Q: What does PBEsol give for Mg₃N₂ [P6₃/mmc] ((0001) plane strained biaxially by +3%)?
A: The volume is 13.1 Å³/atom.

Task: estimate the PBEsol result for K₃Pr₂YS₆ [C2/m].
Answer: volume 26.2 Å³/atom

Q: What does r2SCAN+D3(BJ) give for monoclinic InSe [C2/m]?
A: The volume is 26.9 Å³/atom.

Q: What does PET-OMat-S (machine-learned potential) give for YRhNi₂ [C2/m]?
A: The volume is 15.1 Å³/atom.

Task: estimate the MACE-MPA-0 (machine-learned potential) result for KCsS [P6₃/mmc].
Answer: volume 35.8 Å³/atom

Q: What does PBE0 give for Fr₂MoCuI₆ [Fm-3m] (P = 1.5 GPa) (remark: not the ground state)?
A: The volume is 36.5 Å³/atom.

Task: estimate the r2SCAN+SOC result for Ti3VIn2 [P4/mmm] (at 10 GPa).
Answer: volume 16.4 Å³/atom

Q: What does PET-OMat-S (machine-learned potential) give for AgZn2BO4 [I-42m]?
A: The volume is 10.8 Å³/atom.

Task: estimate the LDA result for A15 V₃Pt [Pm-3n] ((001) plane strained biaxially by +2.4%).
Answer: volume 13.6 Å³/atom
As measured, unstrained V3Pt (Pm-3n) has a volume of 13.95 Å³/atom (diffraction).

Q: What does Hartree-Fock+SOC give for zinc blende MgTe?
A: The volume is 35.6 Å³/atom.
As measured, MgTe (P63mc) has a volume of 33.00 Å³/atom (diffraction).

Task: estimate the PBEsol result for CsNaPH [P3m1] (P = 3 GPa).
Answer: volume 22.7 Å³/atom

Task: estimate the EAM (force field) result for hcp Al [P6₃/mmc] ([0001] axis strained uniaxially by -0.8%).
Answer: volume 17.0 Å³/atom
In experiments on unstrained Al (Fm-3m), the volume is 16.41 Å³/atom (diffraction).

Q: What does PBEsol give for Co₂C [Pnnm] ((001) plane strained biaxially by -2.25%)?
A: The volume is 8.6 Å³/atom.
In the lab, unstrained Co2C (Pnnm) shows a volume of 9.38 Å³/atom (diffraction).

Task: estimate the PBEsol result for Lu5ScTaO12 [P1].
Answer: volume 12.4 Å³/atom

Q: What does PBEsol give for Cs₂SrMgI₂Br₄ [I4/mmm]?
A: The volume is 38.1 Å³/atom.

Task: estimate the HSE06 result for Au₄Ca₄BiSb₃ [P-43m].
Answer: volume 26.3 Å³/atom